KAsSe2 [Cc]; HSE06 hybrid DFT; mean atomic volume 33.5 Å³/atom [observed: KAsSe2 (P1): volume = 30.79 Å³/atom (diffraction)]
Rb2In2(Te4O10)(TeO3)2 [P-1]; vdW-DF2; unit-cell parameter a 5.931 Å; cell length b 7.784 Å; c-axis length 11.495 Å; lattice angle α 80.73 °; β angle 89.28 °; unit cell angle ∠(a, b) 68.93 °
MgNi3C [Pm-3m]; revTPSS; sound velocity, longitudinal 6.51 km/s; transverse sound velocity 3.12 km/s; T_Debye 460 K [observed: Debye temperature = 284 K (calorimetric, T³ term of the low-temperature heat capacity)]
NiTa2O6 [P42/mnm]; r2SCAN0; T_Debye 519 K
OsSe2 [Pa-3]; HSE06+D3; unit-cell parameter a 5.876 Å [observed: a = 5.94 Å (C2 (pyrite type), diffraction)]
rock-salt baria; HSE06 hybrid DFT; unit-cell parameter a 5.532 Å [observed: a = 5.534 Å (cubic)]
Rb [Im-3m]; DFT (PBEsol); unit-cell parameter a 5.569 Å [observed: a = 5.7 Å (bcc, A2, 273 K)]
dysprosium orthovanadate [No. 141]; vdW-DF2; mean atomic volume 14.2 Å³/atom [observed: volume = 13.42 Å³/atom (diffraction)]